## GaAl3O6 (R-3), pH: 7
a Pourbaix diagram (r²SCAN, with tabulated energies of ions and oxides) results
driving force to decompose in water at pH 7 and 1.23 V: 0.03 eV per atom
share of its atoms other than O and H that dissolve or leave as gas at pH 7 and 1.23 V: 0.00 %
volume of the solids with oxygen that it turns into at pH 7 and 1.23 V, over its own: 1.9

## orthorhombic MnSc$_{3}$C$_{3}$ (Cmcm, #63), pH: 7
a Pourbaix diagram (r²SCAN, with tabulated energies of ions and oxides) results
driving force to decompose in water at pH 7 and 1.23 V: 6.12 eV per atom
share of its atoms other than O and H that dissolve or leave as gas at pH 7 and 1.23 V: 43 %
volume of the solids with oxygen that it turns into at pH 7 and 1.23 V, over its own: 1.2

## Na2Ti2Sb2O (I4/mmm), pH: 7
a Pourbaix diagram (r²SCAN+rVV10, with tabulated energies of ions and oxides) results
driving force to decompose in water at pH 7 and 1.23 V: 3.91 eV per atom
share of its atoms other than O and H that dissolve or leave as gas at pH 7 and 1.23 V: 67 %
volume of the solids with oxygen that it turns into at pH 7 and 1.23 V, over its own: 0.4

## orthorhombic GaCdON (Pca2$_{1}$, #29), pH: 7
a Pourbaix diagram (r²SCAN, with tabulated energies of ions and oxides) results
driving force to decompose in water at pH 7 and 1.23 V: 1.34 eV per atom
share of its atoms other than O and H that dissolve or leave as gas at pH 7 and 1.23 V: 67 %
volume of the solids with oxygen that it turns into at pH 7 and 1.23 V, over its own: 0.5

## ScNi2In2 (P-3m1), pH: 7
a Pourbaix diagram (r²SCAN, with tabulated energies of ions and oxides) results
driving force to decompose in water at pH 7 and 1.23 V: 4.22 eV per atom
share of its atoms other than O and H that dissolve or leave as gas at pH 7 and 1.23 V: 40 %
volume of the solids with oxygen that it turns into at pH 7 and 1.23 V, over its own: 1.8

## monoclinic Mn$_{4}$CaO$_{8}$ (P2$_{1}$/c, #14), pH: 7
a Pourbaix diagram (r²SCAN, with tabulated energies of ions and oxides) results
driving force to decompose in water at pH 7 and 1.23 V: 0.07 eV per atom
share of its atoms other than O and H that dissolve or leave as gas at pH 7 and 1.23 V: 20 %
volume of the solids with oxygen that it turns into at pH 7 and 1.23 V, over its own: 0.8

## rhombohedral Co$_{3}$MnSi$_{4}$ (R3, #146), pH: 7
a Pourbaix diagram (r²SCAN, with tabulated energies of ions and oxides) results
driving force to decompose in water at pH 7 and 1.23 V: 5.73 eV per atom
share of its atoms other than O and H that dissolve or leave as gas at pH 7 and 1.23 V: 50 %
volume of the solids with oxygen that it turns into at pH 7 and 1.23 V, over its own: 1.3

## InSc$_{2}$C MAX phase, pH: 7
a Pourbaix diagram (r²SCAN, with tabulated energies of ions and oxides) results
driving force to decompose in water at pH 7 and 1.23 V: 6.24 eV per atom
share of its atoms other than O and H that dissolve or leave as gas at pH 7 and 1.23 V: 25 %
volume of the solids with oxygen that it turns into at pH 7 and 1.23 V, over its own: 1.7

## BaAg2O2 (I41/amd), pH: 7
a Pourbaix diagram (r²SCAN, with tabulated energies of ions and oxides) results
driving force to decompose in water at pH 7 and 1.23 V: 0.52 eV per atom
share of its atoms other than O and H that dissolve or leave as gas at pH 7 and 1.23 V: 100 %
volume of the solids with oxygen that it turns into at pH 7 and 1.23 V, over its own: 0.0

## triclinic Ge$_{13}$Sb$_{13}$Te$_{32}$ (P1, #1), pH: 7
a Pourbaix diagram (r²SCAN+rVV10, with tabulated energies of ions and oxides) results
driving force to decompose in water at pH 7 and 1.23 V: 4.17 eV per atom
share of its atoms other than O and H that dissolve or leave as gas at pH 7 and 1.23 V: 100 %
volume of the solids with oxygen that it turns into at pH 7 and 1.23 V, over its own: 0.0

## monoclinic Gd$_{4}$Te$_{7}$ (P2, #3), pH: 7
a Pourbaix diagram (r²SCAN, with tabulated energies of ions and oxides) results
driving force to decompose in water at pH 7 and 1.23 V: 4.44 eV per atom
share of its atoms other than O and H that dissolve or leave as gas at pH 7 and 1.23 V: 46 %
volume of the solids with oxygen that it turns into at pH 7 and 1.23 V, over its own: 0.7

## monoclinic CuAsO$_{4}$ (C2/c, #15), pH: 7
a Pourbaix diagram (r²SCAN, with tabulated energies of ions and oxides) results
driving force to decompose in water at pH 7 and 1.23 V: 0.15 eV per atom
share of its atoms other than O and H that dissolve or leave as gas at pH 7 and 1.23 V: 50 %
volume of the solids with oxygen that it turns into at pH 7 and 1.23 V, over its own: 0.3